Calculated properties

According to GGA-PBEsol, β-PdCu has a volume per atom of 13 A^3/atom. Experiment gives PdCu (Pm-3m) a volume of 13.34 Å³/atom (diffraction).

At the GGA-PBE level, zinc-blende boron arsenide (pressurized to 16 GPa) shows a volume per atom of 13 A^3/atom. Measurements on BAs (F-43m) at ambient pressure find a volume of 13.63 Å³/atom (diffraction).

At the DFT-LDA level, zinc-blende cadmium selenide shows a volume per atom of 27 A^3/atom. Measurements on CdSe (P63mc) find a volume of 28.05 Å³/atom (diffraction).

According to LAK, CsCl-type RhIn has a volume per atom of 17 A^3/atom. In the lab, it shows a volume of 16.32 Å³/atom (diffraction).

According to DFT-LDA, AgBaAs [P-6m2, hexagonal] has a volume per atom of 26 A^3/atom. Experimentally, AgBaAs (P63/mmc) has a volume of 27.32 Å³/atom (diffraction).

According to GGA-PBE, B1 zirconium nitride has a volume per atom of 12 A^3/atom. When it is measured, the volume is 11.99 Å³/atom (diffraction).

According to r2SCAN meta-GGA, W3Nb [Pm-3m] has a volume per atom of 17 A^3/atom.

According to GGA-PBEsol, zinc-blende CdS [F-43m] (at 6 GPa) has a volume per atom of 23 A^3/atom. As measured, CdS (F-43m) at ambient pressure has a volume of 24.81 Å³/atom (diffraction).

At the GGA-PBEsol level, rock-salt ScS [Fm-3m] (+2% biaxial strain in the (111) plane) shows a volume per atom of 17 A^3/atom. As measured, unstrained ScS (Fm-3m) has a volume of 17.23 Å³/atom (diffraction).

According to PET-OMat-S (machine-learned potential), MgZn2O3 [I-4m2, tetragonal] has a volume per atom of 12 A^3/atom.

At the PET-OMAD-S (machine-learned potential) level, CsCl-type SbIn [Pm-3m] shows a volume per atom of 26 A^3/atom. Measurements on SbIn (F-43m) find a volume of 34.12 Å³/atom (diffraction).

At the GFN1-xTB (tight binding) level, InB3N4 [P-43m, cubic] shows a volume per atom of 8 A^3/atom.

At the rev-vdW-DF2 level, zinc-blende silicon carbide (pressurized to 2 GPa) shows a volume per atom of 10 A^3/atom. As measured, SiC (F-43m) at ambient pressure has a volume of 10.35 Å³/atom (diffraction).

At the revTPSS level, gallium phosphide shows a volume per atom of 20 A^3/atom. When GaP (F-43m) is measured, the volume is 20.24 Å³/atom (diffraction).

At the rev-vdW-DF2 level, D022 NbAl3 [I4/mmm] shows a volume per atom of 16 A^3/atom.

According to PET-OMAD-S (machine-learned potential), ordered In0.25Al0.75Sb0.5As0.5 [P-4m2, tetragonal] has a volume per atom of 27 A^3/atom.